At the GGA-PBEsol level, the Nb-Co-Ni-Ag compound NbCo3NiAg [#8] (Cm order with 33% unlike pairs) shows a density of 9.913 g/cm³, a mean distance to the nearest neighbour of 2.467 Å, a lattice constant a of 8.132 Å, a lattice constant b of 4.697 Å, a lattice constant c of 8.139 Å and a β of the conventional cell of 109.9 °.
At the r2SCAN+D3(BJ) level, SnPt2S3Se3 [#156] shows a density of 7.295 g/cm³, a mean distance to the nearest neighbour of 2.509 Å, a lattice constant a of 3.664 Å, a lattice constant c of 16.49 Å and a mean distance from the Sn site to its 6 nearest neighbours of 2.667 Å.
At the r²SCAN level, WNb2Ge2Si4 [C2/m] shows a density of 7.844 g/cm³, a mean distance to the nearest neighbour of 2.654 Å, a lattice constant a of 12.82 Å, a lattice constant b of 3.290 Å, a lattice constant c of 8.148 Å and a β of the conventional cell of 129.4 °.
According to GGA-PBEsol, the Zn-Gd compound Zn2Gd [#227] (+1% uniaxial strain along [110]) has a density of 8.584 g/cm³, a mean distance to the nearest neighbour of 2.848 Å, a shortest distance from Zn to its first shell of neighbours of 2.691 Å, a longest distance from Zn to its first shell of neighbours of 2.723 Å and a mean transverse strain of -0.252 %.
According to HSE06, potassium calcium hydride (K2CaH4) [#139] has a density of 1.472 g/cm³, a mean distance to the nearest neighbour of 2.365 Å, a lattice constant a of 4.415 Å, a lattice constant c of 14.16 Å and a mean distance from the H site to its 2 nearest neighbours of 2.345 Å.
At the r²SCAN level, the Ti-Au-Zn compound TiAuZn2 [#123] (remark: doubtful) shows a density of 10.02 g/cm³.
According to HSE06, strontium sulfide (Sr2S3) [#2] has a density of 3.455 g/cm³, a mean distance to the nearest neighbour of 2.660 Å, a lattice constant a of 4.470 Å, a lattice constant b of 5.002 Å, a lattice constant c of 6.106 Å and a mean distance from the S site to its first shell of neighbours of 2.468 Å.
According to GGA-PBEsol, potassium thulium selenide (KTmSe2) [#166] has a density of 5.442 g/cm³, a mean distance to the nearest neighbour of 2.946 Å, a lattice constant a of 4.140 Å, a lattice constant c of 22.57 Å and a mean distance from the K site to its 6 nearest neighbours of 3.270 Å. As measured, it has a = 4.135, c = 22.749 Å (295 K, powder XRD).
At the GGA-PBEsol level, the Ni-Co-Al compound NiCoAl2 [#123] shows a density of 6.180 g/cm³, a mean distance to the nearest neighbour of 2.465 Å, a lattice constant a of 4.033 Å, a lattice constant c of 2.835 Å and a mean distance from the Ni site to its 8 nearest neighbours of 2.465 Å.
According to GGA-PBEsol, Au2InGaS4 [P2221] has a density of 6.628 g/cm³, a mean distance to the nearest neighbour of 2.389 Å, a lattice constant a of 5.672 Å, a lattice constant b of 11.10 Å, a lattice constant c of 5.623 Å and a mean distance from the Ga site to its 4 nearest neighbours of 2.306 Å.
At the GGA-PBEsol level, copper manganese oxide (CuMnO2) [#2] shows a density of 5.596 g/cm³, a mean distance to the nearest neighbour of 1.844 Å, a lattice constant a of 2.845 Å, a lattice constant b of 3.083 Å, a lattice constant c of 5.872 Å and a mean distance from the Cu site to its 2 nearest neighbours of 1.824 Å. As measured, it has a = 2.88 Å (2 K, neutron powder diffraction, on the paper's own axes). As measured, CuMnO2 (crednerite, C2/m) has a density of 5.46 g/cm³ (calculated from X-ray cell).
At the r²SCAN level, Al7P5As2 [#119] shows a density of 2.770 g/cm³, a mean distance to the nearest neighbour of 2.387 Å, a lattice constant a of 3.911 Å, a lattice constant c of 38.69 Å and a mean distance from the Al site to its 4 nearest neighbours of 2.395 Å.
At the r²SCAN level, strontium calcium lead oxide (SrCaPb4O10) [#1] shows a density of 7.624 g/cm³, a mean distance to the nearest neighbour of 2.158 Å, a lattice constant a of 5.704 Å, a lattice constant b of 6.459 Å, a lattice constant c of 7.766 Å and a mean distance from the Pb site to its first shell of neighbours of 2.159 Å.
According to r²SCAN, In4AlN2Sb3 [#44] has a density of 5.944 g/cm³, a mean distance to the nearest neighbour of 2.440 Å, a lattice constant a of 3.612 Å, a lattice constant b of 4.357 Å, a lattice constant c of 31.23 Å and a mean distance from the N site to its 4 nearest neighbours of 2.216 Å.
According to r²SCAN, Ag5Tl3 [C2/m] (remark: doubtful: the cells may differ in a second way, such as a distortion that only some of them made, so their differences needn't come from the stated change) has a density of 11.30 g/cm³, a mean distance to the nearest neighbour of 2.917 Å, a lattice constant a of 10.33 Å, a lattice constant b of 3.401 Å, a lattice constant c of 10.18 Å and a β of the conventional cell of 108.7 °.
At the GGA-PBEsol level, the Co-Au-Sn compound Co3AuSn2 [#164] (spins alternating (11-20) planes) shows a density of 11.87 g/cm³ and a mean distance to the nearest neighbour of 2.577 Å.